First-principles data

r2SCAN+U gives TlNi2SbO6 [R3] a volume per atom of 11 Å³ per atom.
r2SCAN+U+rVV10 gives Ag3Fe2Br8 [C2/m] a volume per atom of 27 Å³ per atom.
r2SCAN+rVV10 gives K3NpTi2Te6 [C2/m] a volume per atom of 32 Å³ per atom.
r2SCAN gives Y6AgGe2S14 [P1] a volume per atom of 21 Å³ per atom.
r2SCAN predicts that Hf3Pt12In [P4/mmm] has a volume per atom of 16 Å³ per atom.
r2SCAN+rVV10 predicts that C15H15NO4 [P-1] has a volume per atom of 9 Å³ per atom.
r2SCAN gives ScMgZr4 [P2_1/m] a volume per atom of 23 Å³ per atom.
r2SCAN+rVV10 gives FrSeH [I4/m] a volume per atom of 29 Å³ per atom.
r2SCAN gives Ba3Al2ThO8 [P-3m1] a volume per atom of 17 Å³ per atom.
r2SCAN gives LaPd3Si2 [C2/m] a volume per atom of 18 Å³ per atom.
r2SCAN+rVV10 predicts that AgSnBi [R-3m] has a volume per atom of 29 Å³ per atom.
r2SCAN+rVV10 gives Fr2PtH2 [I4/mmm] a volume per atom of 26 Å³ per atom.
r2SCAN gives YPd5P2 [Immm] a volume per atom of 16 Å³ per atom.
r2SCAN gives Hf2V2GeSi [P4mm] a volume per atom of 16 Å³ per atom.
r2SCAN+rVV10 gives Cs2YScTe4 [P2/m] a volume per atom of 37 Å³ per atom.
r2SCAN predicts that NbMoB3 [Cmcm] has a volume per atom of 10 Å³ per atom.
r2SCAN gives Mg3B7O13F boracite a volume per atom of 9 Å³ per atom.
r2SCAN+rVV10 predicts that C4H10CuN2O4 [C2/m] has a volume per atom of 8 Å³ per atom. Measurements on it find a volume of 8.67 Å³/atom (293 K, diffraction).
r2SCAN gives Nb4MoSn2Si [I4/mcm] a volume per atom of 18 Å³ per atom.
r2SCAN+rVV10 gives C6H13O3P [P2_1/m] a volume per atom of 8 Å³ per atom. Experimentally, C6H13O3P (P21/m) has a volume of 8.77 Å³/atom (203 K, diffraction).
r2SCAN gives MgZr2Rh [P4mm] a volume per atom of 20 Å³ per atom.
r2SCAN predicts that FeNi6Cu [P-6m2] has a volume per atom of 11 Å³ per atom.
r2SCAN+rVV10 predicts that NdBrF2 [R-3m] has a volume per atom of 19 Å³ per atom.
r2SCAN gives Zr3PdPt2In3 [P-62m] a volume per atom of 19 Å³ per atom.